Calculated properties

PBE+D3(BJ) predicts that GaInSSe [P-6m2] (-2% uniaxial deformation along [0001]) has a strain energy of 1.337 meV atom⁻¹ and a uniaxial stress (tension positive) of -0.805 GPa. LDA predicts that AgCuS [Cmcm] (-2.4% biaxial strain in the (010) plane) (remark: doubtful: it relaxed to a cell whose proportions differ from the given one's by over 8%) has a cell volume per atom of 15.9 Å^3/atom. In the lab, unstrained AgCuS (Cmcm) shows a volume of 18.00 Å³/atom (diffraction). optB86b-vdW predicts that Al$_2$Au$_3$Co$_3$ [Fmmm] has a computed band gap of 0.00 eV. LDA predicts that CoPtB$_2$ [I-4m2] ((001) in-plane biaxial strain of +0.5%) has a density of states within about 0.2 eV of the Fermi energy of 0.270 states/eV per atom. PBE+rVV10L gives NbVO$_4$ [I-4m2] (spins antiparallel between neighbouring (110) planes) (remark: doubtful: it includes the strain energy of another functional's geometry) a ΔE with respect to the FM-initialized state of 133.0 meV per V atom. PET-OMat-S (machine-learned potential) gives rock-salt InN [Fm-3m] (on the lattice of HfN) a B$_0$ of 253 GPa. Experimentally, InN (rock-salt, Fm-3m) has a bulk modulus of 163 GPa (high-pressure phase, zero-pressure value, energy-dispersive XRD). LDA gives CoSb6Te2 [P-62m] (at 3 GPa) a relative volume change of -4.748 %. PBE predicts that VTiMo$_2$O$_8$ [Pmmm] has a formation energy per atom of -2.25 eV/atom. CHGNet 0.3.0 (machine-learned potential) predicts that GeSiO4 [C2] (+1.5% uniaxial strain along [001]) has a strain energy of -0.002 meV atom⁻¹ and a uniaxial stress (tension positive) of -0.019 GPa. PW91 gives SbO$_2$ [Fm-3m] a cell volume per atom of 12.9 Å^3/atom. In the lab, SbO2 (Pna21) shows a volume of 12.81 Å³/atom (diffraction). SevenNet-0 (machine-learned potential) gives SnTiCaPbO$_6$ [I-4] a min. optical phonon freq. at Γ (imag. as negative) of -101.8 1/cm. MACE-MPA-0 (machine-learned potential) predicts that Ti$_2$HfSr$_3$O$_9$ [Cmmm] has a min. optical phonon freq. at Γ (imag. as negative) of -203.1 1/cm. r2SCAN gives Ti$_2$PbSrO$_6$ [I-42m] ((110) in-plane biaxial strain of +2.25%) a computed E$_g$ (direct) of 2.218 eV. GFN1-xTB (tight binding) predicts that SnSiGe$_2$ [Pm] (+4.5% shear, axes [001] and [010]) has a strain energy of 4.471 meV atom⁻¹ and a shear stress τ of 1.250 GPa. LDA predicts that GaIn$_4$P$_5$ [Imm2] has an electron effective mass of 0.05 m₀. GFN1-xTB (tight binding) gives 2H-Si (remark: without LO-TO splitting) a maximum zone-center phonon frequency (no LO-TO splitting) of 439 1/cm. As measured, it has a highest zone-centre phonon of 516 cm⁻¹ (4-layer polytype, powder, Raman at room temperature).